Within MACE-MPA-0 (machine-learned potential), RbNa2ReO4 (I-4) is found to have a volume of 17.3 Å³ per atom.

Within r2SCAN+D3(BJ), Bi2Se2Te (R3m) is found to have a volume of 30.8 Å³ per atom. As measured, Bi2Se2Te (R-3m) has a volume of 29.43 Å³/atom (diffraction).